When CuZnO₂ (space group P-4m2, no. 115) is calculated with PBE, the density of states within about 0.2 eV of the Fermi level is 0.662 states/eV per atom.

We ran CHGNet 0.3.0+D3(BJ) (machine-learned potential) on Sr2NCl (space group R-3m) (-2% biaxial strain in the (0001) plane) and found that its volume is 22 Å³ per atom. Experimentally, unstrained Sr2NCl (R-3m) has a volume of 22.81 Å³/atom (diffraction).

When YScTi₂O₇ (space group C2, no. 5) is calculated with SevenNet-l3i5 (machine-learned potential) (remark: without LO-TO splitting), the highest zone-center phonon frequency is 830 cm⁻¹.

We ran LDA on GeSi₁₁ (space group P3m1, no. 156) and found that its hole mass (harmonic mean over directions) is 0.241 m_e.